DFT results

compound & symmetry & system & theory & remark & result & experiment \\
\hline
Sm$_4$GaSbS$_9$ & Aea2, #41 & on the r2SCAN structure & an optimally tuned hybrid & 4f levels left out & calculated least direct gap 3.47 eV & band gap 2.23 eV (orthorhombic) \\
MgAl$_2$O$_4$ spinel & Fd-3m, #227 & - & r²SCANh & the highest polar mode's & TO phonon at Γ 683 cm⁻¹ & - \\
jeppeite (K$_2$Ti$_6$O$_{13}$) & - & on the r2SCAN structure & HSE06 & - & calculated band gap 4.49 eV & band gap 3.5 eV (powder) \\
NaInO$_2$ & R-3m, #166 & - & BLYP & - & lattice constant a 3.320 Å; lattice constant c 16.722 Å & a = 3.235, c = 16.35 Å (CsCl2I type) \\
monoclinic NaSbS$_2$ & C2/c, #15 & - & revPBE & - & volume 26.6 Å³ per atom & NaSbS2 (P-1): volume 23.95 Å³/atom (diffraction) \\
zinc blende HgTe & - & - & PBE0 & without LO-TO splitting & highest zone-center phonon 100 cm⁻¹ & HgTe (zinc blende, F-43m): highest zone-centre phonon 116 cm⁻¹ (film, 1.5 K, resonant Raman scattering) \\
natalyite (NaVSi$_2$O$_6$) & - & - & optB88-vdW & in its own antiferromagnetic order & magnetic moment 0.00 μB per atom & - \\
zinc blende CdTe & F-43m, #216 & - & optB86b-vdW & - & volume 35.1 Å³ per atom & volume 34.01 Å³/atom (diffraction) \\
Rb2AgVS4 & Fddd & - & HSE06 & - & volume 29.4 Å³ per atom & volume 28.16 Å³/atom (diffraction) \\
bytízite (Cu$_3$SbSe$_3$) & - & - & HSE06+D3 & - & calculated least direct gap 1.67 eV & - \\
LiSrAlF$_6$ & P-31c, #163 & - & MS2 & - & elastic constant C33 105 GPa; elastic constant C44 45.3 GPa; elastic constant C66 34.5 GPa & - \\
Na$_2$MoO$_4$ & Fd-3m, #227 & - & HSE06+D3 & of the electrons alone, at long wavelengths & refractive index 1.66; birefringence 0.000 & refractive index 1.714 \\
cotunnite-type BaH$_2$ & - & - & vdW-DF3-opt2 & - & calculated band gap 2.78 eV & - \\
diamond (C) & - & on the r2SCAN structure & r²SCAN with independent particles and HSE06's gap & - & electronic permittivity 5.30 & electronic permittivity 5.7 \\
hcp Tm & P6$_3$/mmc, #194 & - & r²SCAN+D4 & 4f moments left out & spin moment of Tm 0.34 μB & ordered moment 7 μB (hexagonal, for Tm, neutron diffraction) \\
Cr$_2$N & P-31m, #162 & - & optB88-vdW & - & lattice constant a 4.775 Å; lattice constant c 4.459 Å & a = 4.752, c = 4.429 Å \\